Computed values

formula	space group	case	method	remark	result	measured
GaS	-	sheet	PBE+D3(BJ)	-	ionization energy 6.26 eV	-
YLuO3	P3m1	1 + 1 superlattice	GGA-PBE	-	orientationally averaged effective hole mass (harmonic average) 0.838 m_0; Voigt–Reuss–Hill shear modulus 40.56 GPa; Hill-averaged Young's modulus 111.4 GPa; Γ-point frequency of the computational cell's topmost phonon branch 502.3 cm^-1; polycrystalline Poisson's ratio ν (Hill average) 0.373; polycrystalline P-wave velocity 5.056 km s⁻¹	-
Ga2SeS	-	sheet, bilayer, 0° twist, S atop Ga	r2SCAN+D3(BJ)	-	computed smallest direct gap 2.227 eV	-
rock-salt SrS	Fm-3m	-	r2SCAN+D3(BJ)	-	average electron effective mass 0.42 m_0	-
InGaS2	-	sheet, untwisted bilayer, S facing a hollow of the other layer	PET-OMat-S+D3(BJ) (machine-learned potential)	-	interlayer binding energy of the bilayer 0.284 J/m^2	-
PdFeCoNi	Pmmm	-	MACE-MPA-0 (machine-learned potential)	-	compression modulus 181 GPa	-
TaAsP	P2/c	superlattice with a 2 + 2 repeat	GGA-PBE	-	mass density 9.226 g/cc; mean nearest-neighbour (NN) spacing 2.533 Å; lattice parameter along the a axis 7.693 Å; unit-cell parameter b 6.730 Å; c-axis lattice parameter 9.173 Å; β (conventional cell) 119.6 deg	-
calcite-type GaBO3	R-3c	-	GGA-PBE	doubtful: it includes the strain energy of another functional's geometry	heat of formation -2.09 eV per atom	-
CsSnBrCl2 perovskite	P4/mmm	-	PET-OMAD-S (machine-learned potential)	-	single-crystal elastic constant C44 4.21 GPa; Γ-point frequency of the computational cell's topmost phonon branch 86.68 cm^-1	-
HfCoNi	P-4m2	superlattice with a 2 + 2 repeat	optB88-vdW	-	magnetization M 0.07 Bohr magnetons per atom	-
GaAs	-	-	DFT-LDA	-	volume 22.3 Å³ per atom	volume = 22.59 Å³/atom (diffraction)
Mo2W2S4Se3Te	Pm	superlattice with a 1 + 1 repeat	GFN1-xTB (tight binding)	doubtful: it relaxed to a cell whose proportions differ from the given one's by over 8%	compression modulus 60 GPa	-
ZrTiWN3	P3m1	-	r2SCAN meta-GGA	-	heat of formation -1.23 eV per atom	-
BaCdAsF	P4/nmm	-	GGA-PBE	-	average electron effective mass 0.25 m_0	-
InGaSe2	-	sheet, two monolayers stacked with a 180° twist, selenium above gallium	PBE+D3	-	computed smallest direct gap 1.109 eV	-
BaAsP	P6/mmm	1 + 1 superlattice	GGA-PBE	-	volume 27.0 Å³ per atom	-
Mo2W2SeTe7	Pm	1 + 1 superlattice	rev-vdW-DF2	-	avg. distance from Mo to its 6 NNs 2.690 Å; avg. distance from W to its 6 NNs 2.732 Å	-
TaNbAsP	Pmm2	superlattice with a 2 + 2 repeat	SevenNet-0 (machine-learned potential)	-	Voigt–Reuss–Hill shear modulus 59.45 GPa; Hill-averaged Young's modulus 159.6 GPa	-
Zr2SSe3	P3m1	-	SevenNet-l3i5+D3(BJ) (machine-learned potential)	-	Voigt–Reuss–Hill shear modulus 21.93 GPa; Hill-averaged Young's modulus 55.73 GPa; single-crystal elastic constant C11 101.3 GPa; single-crystal elastic constant C12 30.67 GPa; single-crystal elastic constant C13 18.23 GPa; single-crystal elastic constant C33 51.31 GPa	-
GaSe	-	sheet, two monolayers stacked with a 180° twist, selenium above selenium	PBE+D3(BJ)	-	ionization energy 5.60 eV	-
TaMoS4	Cm	-	r2SCAN+D3(BJ)	-	avg. distance from Ta to its 6 NNs 2.444 Å	-
PdBr2	R-3m	-	DFT-LDA	-	heat of formation -0.46 eV per atom	PdBr2 (P21/c): formation enthalpy = -104.2 kJ/mol (298 K)
TaWSe4	P-6m2	-	rev-vdW-DF2	-	mass density 8.831 g/cc; mean nearest-neighbour (NN) spacing 2.575 Å; lattice parameter along the a axis 3.376 Å; c-axis lattice parameter 12.97 Å; avg. distance from Se to its 3 NNs 2.575 Å	W0.50Ta0.50Se2 (alloy, CdCl2 type, R-3m): density = 8.999 g/cm³ (powder, X-ray density)
Al2AsP	P3m1	2 + 2 superlattice	GGA-PBEsol	-	mass density 3.057 g/cc; mean nearest-neighbour (NN) spacing 2.402 Å; lattice parameter along the a axis 3.937 Å; c-axis lattice parameter 12.93 Å; avg. distance from P to its 4 NNs 2.392 Å; avg. distance from As to its 4 NNs 2.440 Å	-
BiSbSeTe2	-	sheet, two monolayers stacked with a 180° twist, tellurium above antimony	PBE+D3(BJ)	-	interlayer binding energy of the bilayer 0.413 J/m^2	-
InTe	-	sheet	PBE+D3(BJ)	-	lattice parameter along the a axis 4.293 Å; mean nearest-neighbour (NN) spacing 2.815 Å; separation of the outermost nuclei along the surface normal 5.598 Å	-
Li2HfV	Pmmm	-	GGA-PBE	-	electronic density of states near the Fermi level (within about 0.4 eV) 0.815 states/eV per atom; Γ-point frequency of the computational cell's topmost phonon branch 462.6 cm^-1	-
Cs2V2I3Br3	P-6m2	superlattice with a 1 + 1 repeat	r2SCAN meta-GGA	-	largest atomic spin magnetic moment 2.580 Bohr magnetons	-
WMoSe2S2	P-6m2	superlattice with a 2 + 2 repeat	rev-vdW-DF2	-	compression modulus 53 GPa	-
Ga3PAs2	I-4m2	-	HSE06@PBE	-	computed E_gap 1.33 eV	-
NbMoSe4	P-6m2	-	PBE+D3(BJ)	-	lattice parameter along the a axis 3.349 Å; c-axis lattice parameter 12.59 Å; mass density 6.852 g/cc; mean nearest-neighbour (NN) spacing 2.561 Å; avg. distance from Se to its 3 NNs 2.561 Å	-
WTe2	-	sheet, two monolayers stacked with a 180° twist, tellurium above tungsten	rev-vdW-DF2	-	ionization energy 4.87 eV	-